Ge2ZrTiO6 (P4mm) by r2SCAN meta-GGA => mass per unit volume 4.808 g/cc, average nearest-neighbor distance 1.977 Å, cell length a 3.861 Å, lattice parameter c 8.810 Å, Ge-site bond length averaged over the 4 nearest neighbours 2.234 Å
beta-InSe by PBE+D3(BJ) => mass per unit volume 5.453 g/cc, average nearest-neighbor distance 2.660 Å, cell length a 4.032 Å, lattice parameter c 16.77 Å, shortest interatomic distance involving In 2.660 Å; vs measured: density = 5.55 g/cm³ (hexagonal), a = 4, c = 16.62 Å (powder, X-ray diffraction)
TlSe-type TlInS2 (I4/mcm) by r2SCAN meta-GGA => mass per unit volume 6.087 g/cc, average nearest-neighbor distance 2.711 Å, cell length a 7.902 Å, lattice parameter c 6.699 Å, S-site bond length averaged over the 2 nearest neighbours 2.499 Å
S4 Ta1 Zr1 (P2/m) by PBE+D3(BJ) => mass per unit volume 5.564 g/cc, average nearest-neighbor distance 2.483 Å, cell length a 5.742 Å, unit cell dimension b 3.455 Å, lattice parameter c 6.023 Å, conventional unit cell angle β 90.29 degrees
Al2 Cu1 Pt1 (P2/m) by GGA-PBEsol => mass per unit volume 9.314 g/cc, average nearest-neighbor distance 2.600 Å, cell length a 4.409 Å, unit cell dimension b 2.827 Å, lattice parameter c 4.802 Å, conventional unit cell angle β 111.4 degrees
ZnPb4Se4S4 (R3m) by GGA-PBE => mass per unit volume 6.036 g/cc, average nearest-neighbor distance 2.626 Å, cell length a 8.091 Å, lattice parameter c 19.48 Å, Zn-site bond length averaged over the 4 nearest neighbours 2.474 Å
Cd1 Co1 O2 (P4/mmm) by GGA-PBE (remark: not the ground state) => mass per unit volume 7.093 g/cc, average nearest-neighbor distance 2.253 Å, cell length a 3.187 Å, lattice parameter c 4.689 Å, Co-site bond length averaged over the 6 nearest neighbours 2.284 Å
Li1 Sc1 (P4/nmm), ordered P4/nmm structure with 50% unlike-atom pairs by GGA-PBEsol => mass per unit volume 2.075 g/cc, average nearest-neighbor distance 2.922 Å, cell length a 3.356 Å, lattice parameter c 14.75 Å